1. InGaSTe [P-3m1]: rVV10 lowest zone-center optical phonon frequency (negative if imaginary) 19.74 cm-1
2. β-ZrSi [Cmcm, no. 63]: SOGGA lowest zone-center optical phonon frequency (negative if imaginary) 167.5 cm-1
3. ordered InSe₀.₂₅S₀.₇₅ [Cm, no. 8], biaxial ε∥ = -1%, (100) plane: rVV10 strain energy 1.415 meV per atom, average of the two in-plane principal stresses (tension taken as positive) -0.814 GPa
4. CuAu₂ [C2/m, no. 12], using the PdAu₂ cell parameters: GGA-PBEsol lowest zone-center optical phonon frequency (negative if imaginary) 44.45 cm-1
5. BeCdZn₂O₄ [R3m, no. 160]: r²SCAN (remark: without LO-TO splitting) highest optical phonon frequency at Γ 947 cm-1
6. BaIr2B2 [Fddd]: HSE calculated electronic band gap 0.00 eV
7. MoCu [Pmmn]: r²SCAN mean density of states in a window of roughly ±0.2 eV centred on EF 0.576 states/eV per atom, Fermi-surface average of vF 4.425 10⁵ m/s, isotropically averaged Drude plasma energy 5.133 eV, ρ × λ (directional average) 10.46 10⁻¹⁶ Ω m²
8. CSe₂ [Cmce, no. 64], pressurized to 1.5 GPa: r²SCAN+D3(BJ) (remark: doubtful: two programs disagree under rVV10) lowest zone-center optical phonon frequency (negative if imaginary) 43.09 cm-1
9. Ca₂AuCuP₂ [P-6m2, no. 187], biaxial ε∥ = +1%, (10-10) plane: r²SCAN c-axis lattice parameter 7.999 angstrom, ρ_calc 5.580 g/cm³, mean nearest-neighbour distance 2.622 angstrom, shortest P–neighbor distance in the first coordination shell 2.384 angstrom, maximum distance from P to its first-shell neighbors 2.410 angstrom, strain perpendicular to the (10-10) plane -0.581 %
10. Mg₂LaTaO₆ [R-3, no. 148]: r²SCAN+rVV10 calculated minimum direct band gap 4.820 eV
11. AgSO₄ [P-1, no. 2], biaxial ε∥ = -3%, (010) plane: AM05 mean density of states in a window of roughly ±0.4 eV centred on EF 0.322 states/eV per atom
12. SrBiSbSnO₆ [R3, no. 146]: GGA-PBEsol (remark: doubtful) harmonic mean of the directional hole effective masses 3.320 m₀
13. Sc₂ZnPd [Fm-3m, no. 225]: HSE atomic volume 18.4 Å³ per atom
14. MgZnO2 [R3m], -1% biaxial strain in the (0001) plane: PET-OMAD-S (machine-learned potential) strain energy 1.810 meV per atom, average of the two in-plane principal stresses (tension taken as positive) -2.465 GPa
15. ordered CaSnSb₀.₅P₀.₅ [P4mm, no. 99]: HSE03 mean density of states in a window of roughly ±0.2 eV centred on EF 0.224 states/eV per atom
16. Pt₂Rh₃Au₄ [Fmm2, no. 42]: GGA-PBEsol calculated electronic band gap 0.00 eV
17. Sr₂NiAl [R3m, no. 160]: r²SCAN+rVV10 mean density of states in a window of roughly ±0.2 eV centred on EF 0.811 states/eV per atom, Fermi-surface average of vF 3.962 10⁵ m/s
18. MoTa4NbC6 [P3m1]: optB86b-vdW atomic volume 11.0 Å³ per atom
19. BeZn₃Se₂Te₂ [Pmm2, no. 25], pressurized to 4.5 GPa: r²SCAN lowest zone-center optical phonon frequency (negative if imaginary) 46.47 cm-1, orientationally averaged electronic relative permittivity εr,∞ 6.962, zero-frequency electronic refractive index (directional average) 2.639
20. Mg2Pb2SnS5 [R3m]: DFT-LDA atomic volume 21.8 Å³ per atom
21. A-type Y₂O₃ [P-3m1, no. 164], biaxial ε∥ = +2.4%, (0001) plane: DFT-LDA orientationally averaged electronic relative permittivity εr,∞ 4.503, zero-frequency electronic refractive index (directional average) 2.122, ne − no -0.021 [measured: unstrained Y2O3 (Ia-3): electronic permittivity = 3.7 (square of refractive index), refractive index = 1.97 (at 500 nm, bulk reference value)]
22. Ni₃Zn₃Si [R-3m, no. 166], using the Ni₃Zn₃Ga cell parameters: r²SCAN+rVV10 maximum atom-resolved spin moment 0.000 μ_B
23. ordered TiMoS₂.₅Te₁.₅ [P3m1, no. 156], +0.75% [1-100] uniaxial strain: HSE06+D3(BJ) mean density of states in a window of roughly ±0.4 eV centred on EF 0.213 states/eV per atom, strain energy 0.213 meV per atom, uniaxial tensile stress (negative in compression) 0.846 GPa
24. VMoC [P31m]: r²SCAN bulk resistivity at room temperature 40.4 μΩ·cm
25. Cs2SiCl6 [Fm-3m]: evGW+BSE electron–hole binding energy of the lowest direct excitonic state 1.836 eV, optical gap (lowest bright exciton) 6.211 eV, 589 nm refractive index with excitonic contributions included 1.624
26. PbTi₂O₅ [Pmmn, no. 59], pressurized to 1.5 GPa: GW (G₀W₀@PBE) calculated minimum direct band gap 4.426 eV
27. AgO₂ [Immm, no. 71], using the LiO₂ cell parameters: HSE mean density of states in a window of roughly ±0.2 eV centred on EF 0.552 states/eV per atom
28. ordered Cs₀.₂₅K₀.₂₅Rb₀.₅BrF [Amm2, no. 38]: HSE12s calculated electronic band gap 3.66 eV
29. Ag₂RuBr₆ [Fm-3m, no. 225]: r²SCAN (remark: not the ground state) atomic volume 27.1 Å³ per atom
30. Sc₂InN₃ [Immm, no. 71], biaxial ε∥ = +0.8%, (010) plane: GGA-PBEsol lowest zone-center optical phonon frequency (negative if imaginary) 128.4 cm-1, lattice thermal conductivity (κxx + κyy + κzz)/3 at 300 K 12.54 W m-1 K-1, mean κ_lat of the monoisotopic crystal at T = 300 K 12.55 W m-1 K-1
31. SiTe₂ [Ibam, no. 72]: vdW-DF-cx atomic volume 32.1 Å³ per atom
32. β-Sn [I4₁/amd, no. 141], -0.5% [001] uniaxial strain: PET-MAD-S 1.6 (machine-learned potential) atomic volume 27.5 Å³ per atom [measured: unstrained Sn (I41/amd): volume = 27.05 Å³/atom (diffraction)]